r2SCAN+rVV10+SOC predicts that Ga<sub>2</sub>AlB<sub>2</sub>N<sub>5</sub> in R3m has an atomic volume of 8.9 Å3/atom. r²SCAN predicts that MgCdSSe in P3m1 ((0001) biaxial strain, ε = +3%) has a static dielectric constant ε<sub>0</sub> of 8.3. N12 gives Cd4MgZnSe5Te in Cm (-3% biaxial strain in the (001) plane, other dimensions held) a calculated min. direct gap of 0.874 eV. PET-MAD-S 1.6 (machine-learned potential) gives V<sub>2</sub>Ta in P-3m1 an E<sub>form</sub> of 0.03 eV/atom. HSE gives NbMo in Cmmm an atomic volume of 16.4 Å3/atom. GGA-PBEsol predicts that K<sub>2</sub>S<sub>2</sub>O<sub>5</sub> in P2<sub>1</sub>/m has a mean electronic dielectric constant ε<sub>∞</sub> of 2.490 and a directionally averaged long-wavelength refractive index of 1.578. HSE gives ZrTaC<sub>2</sub> in R-3m an atomic volume of 11.8 Å3/atom. r²SCAN gives Rb<sub>2</sub>AgBiCl<sub>6</sub> in Fm-3m a calculated E<sub>gap</sub> of 2.14 eV. LDA gives Mg<sub>2</sub>ZnO<sub>3</sub> in Immm a mean electronic dielectric constant ε<sub>∞</sub> of 3.751 and a directionally averaged long-wavelength refractive index of 1.937. GGA-PBEsol gives BaLaSi<sub>2</sub> in Cmcm an electron-phonon coupling strength λ of 0.325 and an average distance an electron travels between collisions at room temperature of 4.266 nm. MACE-MPA-0 (machine-learned potential) predicts that Pb<sub>2</sub>CdS<sub>3</sub> in Immm has an atomic volume of 25.0 Å3/atom. HSE predicts that CaPtSn<sub>2</sub>Si in I4mm has a wavenumber of the lowest-lying optical phonon at the Brillouin zone centre (negative if imaginary) of 81.72 cm⁻¹. r²SCAN gives Bi3SbIn4O12 in Pm an average electron effective mass of 0.66 m₀. MACE-MPA-0+D3(BJ) (machine-learned potential) predicts that Mg<sub>2</sub>Zn<sub>3</sub>Se<sub>3</sub>Te<sub>2</sub> in R3m has an atomic volume of 26.6 Å3/atom. r²SCAN predicts that Nb<sub>6</sub>MoZn in I4/mmm has a ρ<sub>ab</sub> (phonon-limited, 300 K) of 49.97 μΩ cm, a phonon-limited electrical resistivity ρ<sub>c</sub> at room temperature of 67.68 μΩ cm, an electron-phonon coupling strength λ of 1.284 and an average distance an electron travels between collisions at room temperature of 1.821 nm. GGA-PBEsol gives K3NaC4N4 in Fmm2 (remark: doubtful) a hole effective mass (harmonic mean over directions) of 4.013 m₀. In experiments on ZnAg2GeS4 (phase not stated), the formation enthalpy is -448.9 kJ/mol (298.15 K, from equilibrium with GeS, Ge and ZnS, extrapolated from about 500 K, EMF of galvanic cells). vdW-DF2 predicts that kesterite-type ZnAg$_{2}$GeS$_{4}$ has an E<sub>form</sub> of -0.54 eV/atom. GGA-PBEsol gives CaNiZn4 in P-6m2 a DOS near E<sub>F</sub> (about ±0.2 eV) of 0.485 states/eV per atom, a polycrystalline shear modulus in the Voigt-Reuss-Hill approximation of 41.26 GPa, an E<sub>Hill</sub> of 106.7 GPa, a C<sub>11</sub> of 124.1 GPa, a C<sub>12</sub> of 53.10 GPa and a C<sub>13</sub> of 64.86 GPa. optB88-vdW predicts that Zr<sub>2</sub>RuPd in Fm-3m has a DOS near E<sub>F</sub> (about ±0.2 eV) of 0.853 states/eV per atom, an avg. Fermi velocity v<sub>F</sub> of 4.330 10⁵ m/s, a polycrystalline shear modulus in the Voigt-Reuss-Hill approximation of 32.12 GPa, an E<sub>Hill</sub> of 90.46 GPa, a C<sub>11</sub> of 188.7 GPa and a C<sub>12</sub> of 151.9 GPa. MACE-MPA-0 (machine-learned potential) gives Zr<sub>3</sub>NiO in Cmcm (remark: without LO-TO splitting) a highest Γ-point phonon frequency of 336 cm⁻¹. In experiments on Nb3In (Pm-3n), the band gap is 0 eV (a metal, no gap). HSE predicts that Nb3In in Pm-3n has a calculated E<sub>gap</sub> of 0.00 eV. r²SCAN gives Au<sub>2</sub>HgCl<sub>3</sub>I in P1 an atomic volume of 30.7 Å3/atom. GGA-PBEsol gives CuAgHgSnSe2Te2 in C2 a polycrystalline longitudinal elastic wave velocity v<sub>l</sub> of 3.331 km/s, a S-wave velocity of the polycrystalline material of 1.554 km/s and a Debye temperature derived from elastic moduli of 170.9 K. PET-OMAD-S (machine-learned potential) gives ScZr<sub>3</sub>N in Pm-3m a polycrystalline shear modulus in the Voigt-Reuss-Hill approximation of 54.16 GPa, an E<sub>Hill</sub> of 141.7 GPa, a C<sub>11</sub> of 184.6 GPa, a C<sub>12</sub> of 92.07 GPa, a C<sub>44</sub> of 60.18 GPa and a Poisson's ratio (Voigt–Reuss–Hill average) of 0.308. BLYP gives Mg2S3O in P21 an E<sub>form</sub> of -1.18 eV/atom. HSE predicts that Rb2YScSe2S2 in P2/m has a crystal density of 3.969 g/cm³, a mean nearest-neighbor separation of 2.860 angstrom, a length of lattice vector a of 6.999 angstrom, a unit-cell parameter b of 4.047 angstrom, a unit-cell parameter c of 8.146 angstrom and a ∠(a, c) of the conventional cell of 107.2 deg. r²SCAN predicts that ZrMoZn<sub>4</sub> in F-43m ((111) biaxial strain, ε = +1%) has a length of lattice vector a of 7.136 angstrom, a crystal density of 8.205 g/cm³, a mean nearest-neighbor separation of 2.644 angstrom, a distance from zinc to the closest atom in its first coordination shell of 2.495 angstrom, a maximum first-shell Zn–neighbour separation r<sub>max</sub> of 2.554 angstrom and a perpendicular strain ε<sub>⊥</sub> along the (111) normal of -0.653 %. When CaC2 (I4/mmm) is measured, the highest zone-centre phonon is 1860 cm⁻¹ (powder). r2SCAN+rVV10 predicts that CaC<sub>2</sub> in P4<sub>2</sub>/mnm (remark: without LO-TO splitting) has a highest Γ-point phonon frequency of 1949 cm⁻¹. PET-OMAD-S (machine-learned potential) predicts that Zr<sub>3</sub>Pd<sub>4</sub>Bi<sub>4</sub> in I-42m has an atomic volume of 23.8 Å3/atom. In experiments on H2 (solid, P63/mmc), the density is 0.0871 g/cm³ (14 K, solid at its melting point). HSE06+D3 gives H in I4/mmm a crystal density of 0.159 g/cm³. GGA-PBEsol gives Ba<sub>2</sub>MgS<sub>2</sub>I<sub>2</sub> in I4/mmm an E<sub>form</sub> of -1.93 eV/atom. r2SCAN+SOC predicts that NbTa<sub>2</sub>Mo<sub>3</sub> in Cmm2 has an atomic volume of 16.7 Å3/atom.